Simulation summary

Task: estimate the DFT (PBEsol) result for tetragonal Co2Pd3Si10 (I4/mmm).
Answer: E_f -0.43 eV/atom

Task: estimate the DFT (PBE) result for hexagonal Co2Si (P63/mmc).
Answer: E_f -0.38 eV/atom
Measurements on Co2Si (Pnma) find a formation enthalpy of -0.399 eV/atom (298 K).

Task: estimate the PBE+U result for Gd4PrCo6Hg11 (Cmmm).
Answer: E_f -0.10 eV/atom

Task: estimate the DFT (PBE) result for TiCuAl (P3m1).
Answer: E_f -0.07 eV/atom

Q: What does DFT (r2SCAN) give for orthorhombic YScAlN3 (Amm2)?
A: The E_f is -1.61 eV/atom.

Q: What does PET-OMat-S (machine-learned potential) give for CrMnPt2Cd2 (Pm)?
A: The E_f is 0.12 eV/atom.

Task: estimate the SevenNet-0 (machine-learned potential) result for monoclinic WMo7N8 (P2/m).
Answer: E_f -0.45 eV/atom

Task: estimate the MACE-MPA-0 (machine-learned potential) result for orthorhombic CrVSe4 (Imma).
Answer: E_f -0.54 eV/atom

Task: estimate the MACE-MPA-0 (machine-learned potential) result for Cu2SSe (P3m1).
Answer: E_f -0.17 eV/atom

Task: estimate the DFT (LDA) result for tetragonal Hf2Rh (I4/mcm) (remark: doubtful: it includes the strain energy of another functional's geometry).
Answer: E_f -0.56 eV/atom
In the lab, Hf2Rh (Fd-3m) shows a formation enthalpy of -201 kJ/mol, or -0.693 eV per atom (give or take 0.016).

Task: estimate the DFT (r2SCAN) result for trigonal Cd3Zn3S5Se (P3m1) (remark: doubtful: it includes the strain energy of another functional's geometry).
Answer: E_f -0.84 eV/atom

Task: estimate the DFT (PBE) result for RuPI (P-6m2) (remark: doubtful: it includes the strain energy of another functional's geometry).
Answer: E_f 0.27 eV/atom

Q: What does DFT (r2SCAN) give for monoclinic Pb3ZrTi2O9 (Cm) (remark: doubtful: it includes the strain energy of another functional's geometry)?
A: The E_f is -2.59 eV/atom.

Q: What does PET-OMat-S (machine-learned potential) give for monoclinic Ti2CrN3 (C2/m)?
A: The E_f is -1.32 eV/atom.

Task: estimate the MACE-MPA-0 (machine-learned potential) result for hexagonal PdS2 (P63/mmc) (remark: doubtful: it includes the strain energy of another functional's geometry).
Answer: E_f 0.00 eV/atom
In experiments on PdS2 (Pbca), the formation enthalpy is -19.4 kcal/mol (298 K).

Q: What does DFT (PBEsol) give for tetragonal TaWGe2 (P4/mmm)?
A: The E_f is 0.46 eV/atom.

Task: estimate the rev-vdW-DF2 result for ZrReS2Te2 (P-6m2).
Answer: E_f -0.44 eV/atom

Q: What does MACE-MPA-0 (machine-learned potential) give for trigonal In2GaAlO4 (P-31m)?
A: The E_f is -1.86 eV/atom.

Q: What does DFT (r2SCAN) give for SrMnSn2 (I4/mmm) (remark: not the ground state)?
A: The E_f is -0.34 eV/atom.

Q: What does MS2 give for hexagonal Ru2B3 (P63/mmc) (remark: doubtful: it includes the strain energy of another functional's geometry)?
A: The E_f is -0.23 eV/atom.

Q: What does MACE-MPA-0 (machine-learned potential) give for rhombohedral ZnSiSb2 (R3m)?
A: The E_f is 0.08 eV/atom.

Q: What does DFT (PBE) give for orthorhombic LiNbO3 (Pna21) (remark: doubtful: it includes the strain energy of another functional's geometry)?
A: The E_f is -2.52 eV/atom.
Measurements on LiNbO3 (rhombohedral, R3c) find a formation enthalpy of -1342 kJ/mol (powder, 298 K, oxide melt solution calorimetry with thermochemical cycle).

Task: estimate the DFT (PBEsol) result for orthorhombic CoNiAl2 (Imm2) (remark: doubtful: it includes the strain energy of another functional's geometry).
Answer: E_f -0.60 eV/atom

Q: What does WC give for AgBiTa4O12 (P-1) (remark: doubtful: it includes the strain energy of another functional's geometry)?
A: The E_f is -2.28 eV/atom.

Q: What does PBE+D3 give for tetragonal In5P4As (I-4)?
A: The E_f is -0.25 eV/atom.

Task: estimate the DFT (PBEsol) result for monoclinic Nb2Se3 (P21/m) (remark: doubtful: it includes the strain energy of another functional's geometry).
Answer: E_f -0.90 eV/atom

Q: What does rev-vdW-DF2 give for Sn2Si3C5 (R3m)?
A: The E_f is 0.66 eV/atom.

Task: estimate the DFT (PBEsol) result for In4GaAlN6 (Cm).
Answer: E_f -0.37 eV/atom

Task: estimate the DFT (r2SCAN) result for tetragonal SrCaRuO4 (I4mm) (remark: doubtful: it includes the strain energy of another functional's geometry).
Answer: E_f -2.31 eV/atom

Q: What does MACE-MPA-0 (machine-learned potential) give for rhombohedral HfVCN (R3m)?
A: The E_f is -1.05 eV/atom.

Q: What does DFT (PBEsol) give for TaW3 (Ama2)?
A: The E_f is 0.05 eV/atom.

Task: estimate the PBE+U result for orthorhombic Li2CoAlF7 (Imma).
Answer: E_f -3.15 eV/atom